- ZnIn2GeN4 in I-42m: r²SCAN+rVV10 bulk modulus 162 GPa
- Hf2Ni3Pd3 in P63/mmc: r²SCAN bulk modulus 196 GPa
- Na4Pd7Ga6 in Im-3m: r²SCAN bulk modulus 83 GPa
- Sc4Co2GaGe in P4/mmm: r²SCAN bulk modulus 98 GPa
- Al2LiNaTe4 in Pc: r²SCAN bulk modulus 28 GPa
- cobalt arsenic sulfide in P213: r²SCAN+rVV10 bulk modulus 148 GPa
- Co2NiGa3 in P-3m1: r²SCAN bulk modulus 177 GPa
- Ba3BrCa4ClH12 in I4mm: r²SCAN bulk modulus 36 GPa
- LaPd3Si2 in P6/mmm: r²SCAN bulk modulus 139 GPa
- Ag2Ir4NaSc5 in P4/mmm: r²SCAN bulk modulus 96 GPa
- AlSi2Y in P-3m1: r²SCAN bulk modulus 85 GPa
- Y5BiSb4 in I4/m: r²SCAN bulk modulus 63 GPa
- Pd27Sn26Ti25 in R3: r²SCAN bulk modulus 128 GPa
- Ta8W in I4/mmm: r²SCAN+rVV10 bulk modulus 218 GPa
- Ca2Li2Mg2Sn2Te7 in R-3m: r²SCAN bulk modulus 41 GPa
- BaBi2O4 in P1: r²SCAN bulk modulus 38 GPa
- O5Sc2V in Cmc21: r²SCAN+rVV10 bulk modulus 172 GPa
- In5S8Tl3 in Cc: r²SCAN bulk modulus 26 GPa
- LaHf2N4 in Pnma: r²SCAN bulk modulus 193 GPa
- tin sesquisulfide in R-3: r²SCAN+rVV10 bulk modulus 35 GPa
- As16Ga15In in P3m1: r²SCAN bulk modulus 71 GPa
- 2H-molybdenum ditelluride in P63/mmc: r²SCAN+D4 bulk modulus 37 GPa [expt.: bulk modulus = 39.4 GPa (by x-ray diffraction under pressure, on a powder)]
- AgMg4Pb3 in P4/mmm: r²SCAN bulk modulus 47 GPa
- germania in Pbcn: r²SCAN bulk modulus 246 GPa [expt.: GeO2 (P42/mnm): bulk modulus = 247 GPa (powder, diamond-anvil X-ray diffraction)]
- Ba3CrO5 in P4/mmm: r²SCAN bulk modulus 99 GPa
- AlMgSbSe in R3m: r²SCAN+rVV10 bulk modulus 52 GPa
- CsInSb in C2/m: r²SCAN+rVV10 bulk modulus 23 GPa
- zinc blende manganese(II) telluride: r²SCAN+rVV10 bulk modulus 42 GPa [expt.: MnTe (F-43m): bulk modulus = 37 GPa (film, from Brillouin-scattering elastic constants)]
- BNi6Si2 in P-62m: r²SCAN bulk modulus 235 GPa
- Pd2Ra3 in P63/mmc: r²SCAN bulk modulus 14 GPa
- CoGaMnNi in I-4m2: r²SCAN bulk modulus 156 GPa
- BeGe3Ni5 in P63/mcm: r²SCAN bulk modulus 181 GPa